Formula	Symmetry	Case	Theory	Remark	Result	expt.
NiNbP2	P63/mmc	-	SevenNet-l3i5 (machine-learned potential)	-	lowest optical phonon at the zone centre (negative if imaginary) 107.0 cm⁻¹	-
Hf5Te	C2/m	-	GGA-PBEsol	-	lowest optical phonon at the zone centre (negative if imaginary) 62.73 cm⁻¹	-
Cs2BaCl2Br2	I4/mmm	on the lattice of Cs2PbCl2Br2	GGA-PBEsol	-	lowest optical phonon at the zone centre (negative if imaginary) -52.31 cm⁻¹; mean electronic relative permittivity 2.799; long-wavelength refractive index (mean over directions) 1.673; birefringence (extraordinary less ordinary index) 0.041	-
Ca3AlO	Pm-3m	+0.5% uniaxial strain along [110]	GGA-PBEsol	-	lowest optical phonon at the zone centre (negative if imaginary) 146.9 cm⁻¹	-
NiAlGe	F-43m	+0.8% uniaxial strain along [110]	HSEsol	-	lowest optical phonon at the zone centre (negative if imaginary) 214.7 cm⁻¹	-
Al2GaP3	R3	-	GGA-PBEsol	-	lowest optical phonon at the zone centre (negative if imaginary) 88.95 cm⁻¹	-
cubic BAs	F-43m	+2% biaxial strain in the (110) plane	GGA-PBEsol	-	lowest optical phonon at the zone centre (negative if imaginary) 655.6 cm⁻¹; mean lattice thermal conductivity at 300 K 1112 W/(m K); mean lattice thermal conductivity at 300 K with a single isotope of each element 1277 W/(m K)	unstrained BAs (F-43m): thermal conductivity 1200 W/(m K) (300 K)
LaIr2B2N	I4/mmm	+1.6% uniaxial strain along [001], other dimensions held	HSE	-	lowest optical phonon at the zone centre (negative if imaginary) 99.56 cm⁻¹	-
Ga2AlAsBi2	P3m1	-	PET-MAD-S 1.6 (machine-learned potential)	metallic, and in good metals electrons carry most of the heat; the lattice part leaves out scattering by electrons, so may be too high	lowest optical phonon at the zone centre (negative if imaginary) 35.63 cm⁻¹; mean lattice thermal conductivity at 300 K 9.560 W/(m K); lattice thermal conductivity across the c axis at 300 K 10.46 W/(m K); lattice thermal conductivity along the c axis at 300 K 7.756 W/(m K); mean lattice thermal conductivity at 300 K with a single isotope of each element 9.610 W/(m K)	-
SrCa2LaRu	P4/mmm	-	HSE	-	lowest optical phonon at the zone centre (negative if imaginary) -115.7 cm⁻¹	-
SeOF2	P1	at a pressure of 2 GPa	LDA	-	lowest optical phonon at the zone centre (negative if imaginary) 158.3 cm⁻¹	-
MgAl2HfO6	R3	in the MgSc2HfO6 lattice	r²SCAN	-	lowest optical phonon at the zone centre (negative if imaginary) 79.03 cm⁻¹; mean electronic relative permittivity 3.564; long-wavelength refractive index (mean over directions) 1.888; birefringence (extraordinary less ordinary index) -0.027	-
ordered In0.5Al0.5N	R-3m	ε_biax = +2.4% in the (0001) plane	r²SCAN	-	lowest optical phonon at the zone centre (negative if imaginary) 178.7 cm⁻¹	-
Hg8S6TeSe	Pm	-	GGA-PBEsol	-	lowest optical phonon at the zone centre (negative if imaginary) 19.65 cm⁻¹	-
Ga3Al2NSb4	R3m	-	PET-OMAD-S (machine-learned potential)	-	lowest optical phonon at the zone centre (negative if imaginary) -74.59 cm⁻¹	-
Pb2SnGeP4	I-4	-	PET-MAD-S 1.6 (machine-learned potential)	-	lowest optical phonon at the zone centre (negative if imaginary) 34.37 cm⁻¹	-
Cs2KLuCl6	Fm-3m	-	r²SCAN	-	lowest optical phonon at the zone centre (negative if imaginary) -35.20 cm⁻¹; mean electronic relative permittivity 2.515; long-wavelength refractive index (mean over directions) 1.586; birefringence (extraordinary less ordinary index) 0.000	-
Sr3SSe2	P-3m1	uniaxial strain ∥ [1-100]: +1%, transverse dimensions constant	HSE	-	lowest optical phonon at the zone centre (negative if imaginary) 75.89 cm⁻¹	-
CdSiPBi	I212121	-	GGA-PBEsol	-	lowest optical phonon at the zone centre (negative if imaginary) 29.67 cm⁻¹	-
Ta2Zr2MoP5	P-6m2	-	PET-OMat-S (machine-learned potential)	-	lowest optical phonon at the zone centre (negative if imaginary) 74.07 cm⁻¹	-
WGe2	P6222	-	r²SCAN	-	lowest optical phonon at the zone centre (negative if imaginary) 112.3 cm⁻¹	-
NaAg2ScCl6	R-3	-2% uniaxial deformation along [1-100]	GGA-PBEsol	-	lowest optical phonon at the zone centre (negative if imaginary) 36.96 cm⁻¹; mean electronic relative permittivity 3.916; long-wavelength refractive index (mean over directions) 1.979	-
Ni5Al	Cmmm	-1.5% uniaxial deformation along [001]	EAM (force field)	-	lowest optical phonon at the zone centre (negative if imaginary) 189.8 cm⁻¹	-
InAl3P3As	P3m1	-	PET-MAD-S 1.6 (machine-learned potential)	-	lowest optical phonon at the zone centre (negative if imaginary) 57.58 cm⁻¹	-
BaTiO3	Amm2	applied [100]–[001] shear of +1.12%	GGA-PBEsol	-	lowest optical phonon at the zone centre (negative if imaginary) 148.4 cm⁻¹; mean electronic relative permittivity 5.996; long-wavelength refractive index (mean over directions) 2.449	unstrained BaTiO3 (P4mm): electronic permittivity 5.4; unstrained BaTiO3 (orthorhombic, Amm2): refractive index 2.395 (at 589 nm, least principal value)
Al2SSe2	Cc	+2% biaxial strain in (010), no Poisson relaxation	GGA-PBEsol	-	lowest optical phonon at the zone centre (negative if imaginary) 65.58 cm⁻¹; mean electronic relative permittivity 5.634; long-wavelength refractive index (mean over directions) 2.374	-
Zn5Cu4	I4/mmm	-	MACE-MPA-0 (machine-learned potential)	-	lowest optical phonon at the zone centre (negative if imaginary) 96.83 cm⁻¹	-
Ti4ZrS5Se5	P3m1	-	rVV10	-	lowest optical phonon at the zone centre (negative if imaginary) 16.62 cm⁻¹	-
Hf4Au4InGa3	P-43m	at 1 GPa	HSE	-	lowest optical phonon at the zone centre (negative if imaginary) 85.66 cm⁻¹	-
Sc2PN	P4/mmm	at a pressure of 3 GPa	r²SCAN	-	lowest optical phonon at the zone centre (negative if imaginary) -182.1 cm⁻¹	-
Mg2CdZnSe4	P-42m	-	r²SCAN	-	lowest optical phonon at the zone centre (negative if imaginary) 55.32 cm⁻¹; mean electronic relative permittivity 5.217; long-wavelength refractive index (mean over directions) 2.284; birefringence (extraordinary less ordinary index) -0.029	-
ordered Mg0.5Cd0.5O	R3m	-	SOGGA	-	lowest optical phonon at the zone centre (negative if imaginary) 81.07 cm⁻¹	-